First-principles data

| Crystal | Symmetry | System | Theory | Remark | Calculated band gap [eV] | measured |
|---|---|---|---|---|---|---|
| Al3 As4 Ga2 In1 Sb2 | Cm | [100] axis strained uniaxially by -1.5% | r2SCAN | - | 0.56 | - |
| LaZnSbN | R3m | on the lattice of LaZnAsN | SOGGA | - | 0.00 | - |
| lithium triniobate | C2/c | - | HSE06 | - | 4.46 | LiNb3O8 (P21/c): band gap = 3.89 eV (powder, optical absorption edge) |
| Co1 In2 | I4/mcm | - | PBEsol+DMFT | - | 0.00 | - |
| N3 Nb1 W1 Zr1 | P-3m1 | - | r2SCAN+rVV10 | - | 0.00 | - |
| Al6 As1 Sb5 | P3m1 | - | HISS | - | 1.40 | - |
| Cu3 In3 Se8 Si1 | P-4 | - | HSE06 | - | 1.47 | - |
| Ca2AgO6I | R3 | +1.5% uniaxial strain along [1-100] | PBEsol | - | 1.25 | - |
| Cd1 Pb1 Se2 Te2 Zn2 | Cm | - | HISS | doubtful: the k-points may have missed a band edge, or a crossing of bands | 1.83 | - |
| Bi2 O6 Sr1 | P-31m | biaxially strained by +4.5% in the (10-10) plane, cell otherwise fixed | HSE06 | - | 2.51 | unstrained Bi2 O6 Sr1 (PbSb2O6 type, P-31m): band gap = 1.93 eV |
| LaAgGaIn | F-43m | - | HSE06 | - | 0.00 | - |
| Al1 As1 O8 Sb1 Y1 | I-4m2 | in the unit cell of YScSbAsO8 | TASK | - | 2.94 | - |
| As1 Ca1 Mg2 N1 | P4/mmm | - | r2SCAN+D3(BJ) | - | 0.51 | - |
| F6 Hg1 Ni1 | R-3 | - | PBEsol | - | 1.19 | - |
| chalcopyrite silver thiogallate | I-42d | - | LDA | - | 0.86 | band gap = 2.65 eV |
| Cs1 K1 Li1 Te4 V1 | I-4 | - | r2SCANh | - | 1.52 | - |
| Br1 Ca1 O1 | C2/m | - | optB88-vdW | - | 2.79 | - |
| MgHgSn2P4 | I-4 | - | HISS+SOC | - | 1.77 | - |
| Ge1 N4 Si1 Zn2 | I-42m | [001] axis strained uniaxially by -3% | PBEsol | - | 1.86 | - |
| Hf1 Pt1 S3 Se3 Sn1 | P1 | - | rVV10 | - | 0.55 | - |
| Ta5 W3 | Cmmm | - | r2SCAN | - | 0.00 | - |
| Ca3 Ga1 O1 | Pm-3m | - | WC | - | 0.00 | - |
| Co2 Fe6 Ni1 Pd3 | C2/m | - | PBEsol+DMFT | - | 0.00 | - |
| Ca1 Hf2 O7 Zr1 | C2 | (001)-plane biaxial strain: +1% | HSE06 | - | 6.09 | - |
| Cu2 Hg1 S1 Sn1 Te3 | Cm | - | HSE06 | doubtful | 0.45 | - |
| Fe1 N1 Sc3 | Pm-3m | - | r2SCAN | - | 0.00 | - |
| ordered Sc0.5Al0.5N | P-4m2 | (001)-plane biaxial strain: +1% | LC-ωPBE | - | 8.46 | - |
| Al2 As3 Ga1 | I-4m2 | P = 2 GPa | evGW0@r2SCAN | - | 1.64 | - |
| TiMnTe4 | P-3m1 | at 2 GPa | rev-vdW-DF2 | - | 0.00 | - |
| Ni2AuZn3 | P4/mmm | on the lattice of Ni2AuCu3 | rSCAN | - | 0.00 | - |
| Ge1 S1 Sc2 Te3 | R3m | (0001)-plane biaxial strain: +0.5% | rev-vdW-DF2 | - | 0.00 | - |
| A15 V3Ge | - | [110] axis strained uniaxially by -2.4% | HISS | - | 0.00 | unstrained V3Ge (A15, Pm-3n): band gap = 0 eV (a metal, no gap) |